Task: estimate the DFT (r2SCAN) result for ordered Sc2Se2.5S0.5 [C2/m, monoclinic].
Answer: magnetic moment 0.00 μB per atom

Q: What does r²SCANh give for Sr2SnGe3(PO4)6 [P-1, triclinic]?
A: The density is 3.96 g/cc and the E_compound − E_competing phases is 38 meV per atom.

Task: estimate the DFT (r2SCAN) result for the Mg4Zn7Al10(01-11) surface [P-3, trigonal].
Answer: specific surface energy 0.88 J/m²

Task: estimate the DFT (PBEsol) result for Ca3WO6 [R-3].
Answer: formation energy -2.91 eV per atom
Experimentally, Ca3WO6 (P21/c) has a formation enthalpy of -2930 kJ/mol (298 K, thermochemical tables).

Task: estimate the DFT (r2SCAN) result for the melilite-type Y2Be2SiO7(201) surface.
Answer: specific surface energy 1.46 J/m²

Q: What does r²SCAN+rVV10 give for the (11-20) surface of Nb3W2Si3C [P63/mcm]?
A: The workfunction is 4.56 eV.

Task: estimate the DFT (r2SCAN) result for Mg2Pt3B [P4332].
Answer: formation energy -0.66 eV per atom

Task: estimate the DFT (r2SCAN) result for CaPbMg7Si7F48 [R3, rhombohedral].
Answer: V/N 11.8 A^3/atom

Q: What does DFT (r2SCAN) give for interstitial Cu in γ′-V2O5 [Pnma]?
A: The binding energy E_b of one inserted Cu atom is 0.47 eV, the partial atomic volume of a single added Cu atom is -1.5 Å3 and the change in total magnetization of the cell upon insertion of one Cu atom is 0.99 μ_B.

Task: estimate the DFT (r2SCAN) result for W3ZnC2N2 [P6_3/mmc, hexagonal].
Answer: magnetic moment 0.00 μB per atom

Task: estimate the HSEsol result for K3AlH6 [P21/c].
Answer: magnetic moment 0.00 μB per atom

Task: estimate the DFT (r2SCAN) result for LiAg4F5 [I4, tetragonal].
Answer: bulk modulus B_0 65 GPa

Q: What does hybrid DFT (HSE06) give for CsAlAs4 [Pnma]?
A: The magnetic moment is 0.00 μB per atom.

Task: estimate the r²SCAN+U result for Mg6NiFeO8 [I4/mmm, tetragonal].
Answer: largest local moment 3.37 μ_B, magnetic polarization J 0.16 T and FM stabilisation energy against the most favourable competing order -113 meV per magnetic atom

Task: estimate the hybrid DFT (HSE06) result for Cs2Nd2Se3S [R-3m, rhombohedral] (remark: 4f levels left out).
Answer: calculated energy gap 2.62 eV

Task: estimate the hybrid DFT (HSE06) result for Li2CaLuMgAlN4 [Pc, monoclinic].
Answer: calculated energy gap 2.04 eV

Task: estimate the DFT (r2SCAN) result for the Ga4GeBiAs2(021) surface [Pmm2, orthorhombic].
Answer: specific surface energy 0.61 J/m²

Q: What does DFT (r2SCAN) give for the (101) surface of Mo3Ni20B6 [Imm2] (no spin)?
A: The specific surface energy is 2.68 J/m².

Task: estimate the hybrid DFT (HSE06) result for CaMn3GaAl7Te16 [P1, triclinic].
Answer: formation energy -0.66 eV per atom

Q: What does derived from HSE06, and from the study of doping limits (r²SCAN, against HSE06's band edges) give for InS [I4/mmm, tetragonal]?
A: The width of the Fermi-level window between the doping limits is 0.91 eV.

Task: estimate the r²SCAN+rVV10 result for NaCl-type SnS.
Answer: magnetic moment 0.00 μB per atom

Q: What does DFT (r2SCAN) give for ScCo7Ga16 [C2/m, monoclinic]?
A: The V/N is 15.4 A^3/atom.

Task: estimate the r²SCAN+U result for Ca5V3O13 [P63/m].
Answer: largest local moment 0.88 μ_B, magnetic polarization J 0.00 T and FM stabilisation energy against the most favourable competing order -12 meV per magnetic atom

Task: estimate the DFT (r2SCAN) result for Zr2ReAl3 [P63/mmc].
Answer: current spin polarization (I_maj − I_min)/(I_maj + I_min) 0.00 %, ω_p,min over all directions 1.28 eV, maximum plasma frequency over all directions 2.62 eV, ρ_0λ 50.1 10⁻¹⁶ Ω m², ρ_0λ along the optimal transport axis 29.6 10⁻¹⁶ Ω m² and worst-axis ρλ product 76.6 10⁻¹⁶ Ω m²